crystal; space group; system; method; remark; highest spin moment of any atom [μB]; measured
cubic MoOS; F-43m, No. 216; -; RPBE; -; 1.722; -
orthorhombic FeOCl; Pmmn, No. 59; 2D sheet, 1 layer; LDA+U; not the ground state; 4.213; -
cubic VNiSi (110) surface; F-43m, No. 216; 3.9 Å film; r2SCAN; -; 1.266; -
tetragonal BaCo2As2 (101) surface; I4/mmm, No. 139; 7.4 Å film; PW91; -; 0.004; -
güggenite (MgCu2O3); -; (100) slab, 4.1 Å film; PBE; doubtful; 0.409; -
monoclinic Ca2Ti2MnO8; C2/m, No. 12; -; r2SCAN; -; 2.503; -
NaCoZr2F11; C2/m; -; r2SCAN; -; 2.773; -
WRe2S6; -; sheet; PBE; -; 0.468; -
monoclinic Ba2MnO3; C2/c, No. 15; -; PBE; not the ground state; 3.676; -
CrSiTe3; R-3; -; r2SCAN+D3(BJ); -; 3.317; ordered moment 2.8 μB (rhombohedral van der Waals layered, single crystal, for Cr, 2 K, isothermal magnetization)
orthorhombic YCrO3 (001) surface; Pnma, No. 62; 10.4 Å film; LDA; not the ground state; 2.908; -
hexagonal EuAu5; P6/mmm, No. 191; -; PBEsol; -; 6.557; ordered moment 7 μB (single crystal, for Eu, 2 K, saturation magnetisation)
monoclinic MnPtS4; P2/m, No. 10; 2D sheet, 1 layer; LDA; -; 2.814; -
B2 KCl; Pm-3m, No. 221; Se dopant on a Cl site (Se_{Cl}), 1 in 16; r2SCAN; doubtful: two programs disagree under PBEsol; 0.476; -
H2NiO2; P-3m1; sheet, 4 layers; LDA+U; -; 1.701; -
rhombohedral Al8P7As; R3m, No. 160; neutral Al vacancy (V_{Al}) (site 5 of 8), 48-atom cell; r2SCAN+D3(BJ); -; 0.319; -
PbFCl-type BaFBr; -; neutral F vacancy (V_{F}), 24-atom cell; PBE; -; 0.284; -
trigonal Al4Se3S; P3m1, No. 156; Fe dopant on an Al site (Fe_{Al}) (site 2 of 4), 1 in 16; PBE+D3(BJ); -; 2.675; -
CrOCl; -; 2D sheet; PBE; -; 3.064; -
orthorhombic Cu2SeSO8; Amm2, No. 38; -; PBE; -; 0.640; -
monoclinic CdNiCl4; C2/m, No. 12; 2D sheet, 1 layer; PBE+U; -; 1.709; -
zinc-blende AlN; -; neutral interstitial N (N_{i}), 54-atom cell; r2SCAN; -; 0.485; -
rhombohedral InSbNi2O6; R3, No. 146; -; PBE; not the ground state; 1.579; ordered moment 1.89 μB (for Ni, at 1.7 K, by neutron diffraction, on a powder)
monoclinic Ta3NbN4O4; Cm, No. 8; Mo dopant on a Ta site (Mo_{Ta}) (site 1 of 3), 1 in 12; r2SCAN; doubtful: differences from other cells or methods may come from unequal k-meshes, smearings or other settings; 0.426; -